compound  symmetry  case  method  result  experiment
CaRhSb  Pnma  compare: mixture  DFT (LDA)  volume in LDA 20.47 Å³ per atom; formation energy in LDA -0.869 eV per atom  -
hafnium germanate (HfGeO4)  I4_1/a  compare: mixture  DFT (LDA)  volume in LDA 10.01 Å³ per atom; formation energy in LDA -2.960 eV per atom  volume = 10.34 Å³/atom (diffraction)
palladium diselenide (PdSe2)  C2/c  compare: elements  DFT (LDA)  volume in LDA 18.70 Å³ per atom; formation energy in LDA -0.355 eV per atom  PdSe2 (Pbca): volume = 21.20 Å³/atom (diffraction)
Ni3Si2  Cmcm  compare: mixture  DFT (LDA)  volume in LDA 10.79 Å³ per atom; formation energy in LDA -0.627 eV per atom  Ni3Si2 (orthorhombic, Cmc21): formation enthalpy = -224 kJ/mol, or -0.464 eV/atom (298 K)
Co3In2O8  C2/m  compare: mixture  DFT (LDA)  volume in LDA 10.05 Å³ per atom; formation energy in LDA -1.543 eV per atom; largest moment on an atom in LDA 0.32 μB  -
C54 titanium digermanide  -  compare: mixture  DFT (LDA)  volume in LDA 15.08 Å³ per atom; formation energy in LDA -0.523 eV per atom  volume = 15.97 Å³/atom (diffraction)
A15 trivanadium silicide  Pm-3n  compare: elements  DFT (LDA)  volume in LDA 12.22 Å³ per atom; formation energy in LDA -0.512 eV per atom; largest moment on an atom in LDA 0.00 μB  volume = 13.03 Å³/atom (diffraction), formation enthalpy = -36 kcal/mol (298 K)
Y2Ni5Si3  Ibam  compare: elements  DFT (LDA)  volume in LDA 13.98 Å³ per atom; formation energy in LDA -0.786 eV per atom; largest moment on an atom in LDA 0.00 μB  -
Zr3Si  P42/n  compare: mixture  DFT (LDA)  volume in LDA 19.49 Å³ per atom; formation energy in LDA -0.601 eV per atom  formation enthalpy = -52 kcal/mol (single crystal, 298.15 K)
CaCu3Ir4O12  Im-3  compare: mixture  DFT (LDA)  volume in LDA 9.95 Å³ per atom; formation energy in LDA -1.222 eV per atom; largest moment on an atom in LDA 0.00 μB  -
Ba3Ge5  Cmcm  compare: mixture  DFT (LDA)  volume in LDA 26.85 Å³ per atom; formation energy in LDA -0.638 eV per atom  -
V5Al2C3  R-3m  compare: mixture  DFT (LDA)  volume in LDA 10.84 Å³ per atom; formation energy in LDA -0.597 eV per atom  -
hexagonal Ni2In  P63/mmc  compare: mixture  DFT (LDA)  volume in LDA 12.98 Å³ per atom; formation energy in LDA -0.063 eV per atom  volume = 13.56 Å³/atom (diffraction)
Ti8GeSi7  P-1  compare: mixture  DFT (LDA)  volume in LDA 14.27 Å³ per atom; formation energy in LDA -0.829 eV per atom  -
Y2NiGa  P21/m  compare: elements  DFT (LDA)  volume in LDA 20.29 Å³ per atom; formation energy in LDA -0.542 eV per atom  -
Cu2ScO4  C2/c  compare: mixture  DFT (LDA)  volume in LDA 9.43 Å³ per atom; formation energy in LDA -1.902 eV per atom; largest moment on an atom in LDA 0.22 μB  -